Calculations on the (110) surface of cubic HfNiGe [F-43m, No. 216] (6.1 Å thick layer) with r²SCAN yield an average nearest-neighbor distance of 2.446 Å, an extent of the slab's atomic coordinates along the surface normal of 4.127 Å and a shortest interatomic contact of 2.424 Å. With HSE06, we obtain for silicon on the phosphorus site (site 2 of 2) in monoclinic Al$_{3}$P$_{2}$As [P2$_{1}$, No. 4] (1-in-16 replacement) (remark: doubtful: it includes the strain energy of another functional's geometry) a substitution energy E$_{sub}$ of 3.1 eV. Calculations on the (11-20) surface of rhombohedral MgZnSSe [R3m, No. 160] (6.0 Å thick layer) with HSE06@PBE yield an ionization potential (IP) of 6.6 eV. Calculations on Ga substituting for In (site 2 of 4) in In2AsSb [P1] (1 in 16) with HSE06 yield a theoretical max. energy gap near E$_{F}$ of 0.212 eV and a theoretical energy of the lowest unoccupied state relative to the highest occupied state of 0.212 eV. When InAs0.50Sb0.50 (alloy, zinc blende, F-43m) is measured, the band gap is 0.11 eV (film, 5 K, magneto-infrared transmission). With MS-PBEl, we obtain for a neutral missing magnesium atom in cubic MgRh$_{2}$Al [Fm-3m, No. 225] (32-atom host supercell, chemical potentials taken from the elemental phases) (remark: doubtful: it includes the strain energy of another functional's geometry) a ΔE$_{f}$ of 3.0 eV. Calculations on neutral interstitial palladium in rhombohedral SrPdF$_{6}$ [R-3, No. 148] (32-atom simulation cell) with LDA yield a total magnetic moment per cell of 0.000 μ_B and a maximum atom-resolved spin moment of 0.638 μ_B. Calculations on the (001) surface of monoclinic Ti$_{3}$Nb$_{2}$C$_{4}$ [C2/m, No. 12] (6.5 Å thick layer) with r2SCAN+SOC yield a WF of 3.4 eV. With HSE06, we obtain for the (10-10) surface of hexagonal Y$_{6}$GaAs$_{2}$ [P-62m, No. 189] (20.3 Å thick layer) a theoretical band-gap energy of 0.0 eV. Calculations on the (110) surface of tetragonal HfPd$_{2}$Ag [P4/mmm, No. 123] (9.6 Å thick layer) with N12 yield an average DOS within approximately ±0.2 eV of the Fermi level of 0.433 states/eV per atom. With PBEsol, we obtain for the (100) surface of orthorhombic CrRh [Cmmm, No. 65] (11.4 Å thick layer) a surface energy γ of 3.1 J/m². With OFR2, we obtain for Cd substituting for Au in Y3Au2Al3 [P31m] (1 in 6) an average DOS within approximately ±0.4 eV of the Fermi level of 0.693 states/eV per atom. With r²SCAN, we obtain for antimony at a substitutional site in bcc Nb (1-in-54 replacement) an average DOS within approximately ±0.4 eV of the Fermi level of 1.270 states/eV per atom. Calculations on a neutral missing germanium atom (site 2 of 3) in hexagonal MgFe$_{6}$Ge$_{6}$ [P6/mmm, No. 191] (39-atom host supercell, chemical potentials taken from the elemental phases) with PBEsol yield a ΔE$_{f}$ of 2.0 eV. With r²SCAN, we obtain for the (11-20) surface of rhombohedral K$_{4}$HgP$_{2}$ [R-3m, No. 166] (5.6 Å thick layer) an ionization potential (IP) of 2.1 eV. Calculations on Sn4GeS4Se6 [Cm] with rVV10 yield a formation energy of -0.3 eV/atom. With PBEsol, we obtain for monoclinic Ca$_{3}$YHf$_{2}$As$_{6}$ [C2/m, No. 12] (remark: without LO-TO splitting) a top zone-centre optical mode of 243 cm^-1.